Simulation summary

[r2SCAN] Sc₈Co₁₂ZnSi₃ (space group P-3m1): theoretical E_gap = 0.00 eV
[LDA] Ta6Ga2Ge9As (space group C2): G = 119 GPa, Young's modulus = 291 GPa
[rev-vdW-DF2] TiMoSe (space group P4/nmm): magnetization M = 0.00 μ_B/atom
[r2SCAN] Li₂Zr₆Ta₃C₆O₆ (space group C2/m): density = 7.67 g/cc, crystal binding energy relative to isolated atoms = 7.32 eV per atom, Fermi-level density of states = 0.139 per eV per atom
[r2SCAN] SrCa2(OH)F5 (space group R-3m): density = 3.40 g/cc, E_compound − E_competing phases = 28 meV per atom, crystal binding energy relative to isolated atoms = 5.20 eV per atom
[r2SCAN] ScPt₇ (space group Fm-3m): B_0 = 242 GPa
[r2SCANh] sulvanite Cu₃VS₄ (space group P-43m): formation energy from the elements = -0.75 eV per atom
[r2SCAN] MgNb12PbSi4C6 (space group P-6): formation energy from the elements = -0.52 eV per atom
[r2SCAN] FeZn₂ (space group P4/mmm), (1 1 0) face: specific surface energy = 1.31 J/m2
[r2SCAN] Ca₇Sc₂O₁₀ (space group C2/m): density = 3.37 g/cc, E_compound − E_competing phases = 28 meV per atom, crystal binding energy relative to isolated atoms = 6.05 eV per atom
[r2SCAN] rubidium fluoride (space group P6₃/mmc), no spin: cell volume per atom = 22.2 Å3/atom; vs measured: RbF (Fm-3m): volume 22.43 Å³/atom (diffraction)
[r2SCAN] NbAsS₂ (space group P-3m1): highest magnetic moment on any atom = 0.43 μB, volume magnetization μ_0M = 0.00 T, absolute spin polarisation at the Fermi level = 0.00 %, ferromagnetic stabilization energy relative to the lowest competing magnetic order = -6 meV per magnetic atom